Computed values

| Compound | Space group | System | Method | Result | observed |
|---|---|---|---|---|---|
| BN | F-43m | +3.6% [111] uniaxial strain | r2SCAN meta-GGA | a-axis length 3.651 Å; crystallographic density Dx 3.389 g/cm³; average distance from each atom to its closest neighbor 1.566 Å; minimum first-shell coordination distance d_min of N 1.566 Å; maximum distance from N to its first-shell neighbors 1.626 Å; mean transverse normal strain -0.240 % | BN (zinc blende, F-43m): a = 3.615 Å (high-pressure form); unstrained BN (cubic, F-43m): density 3.48 g/cm³ (theoretical full density) |
| 3R-TaSe₂ | - | - | rev-vdW-DF2 | V/N 22.4 Å³ per atom | TaSe2 (P63/mmc): volume 21.67 Å³/atom (diffraction) |
| Pb4S2SeTe | I-4m2 | at 1 GPa | HSE06 hybrid DFT | calculated Eg (direct) 0.477 eV | - |
| K2AlF5 | P4/mmm | - | HSE06 hybrid DFT | V/N 16.6 Å³ per atom | volume 16.45 Å³/atom (diffraction) |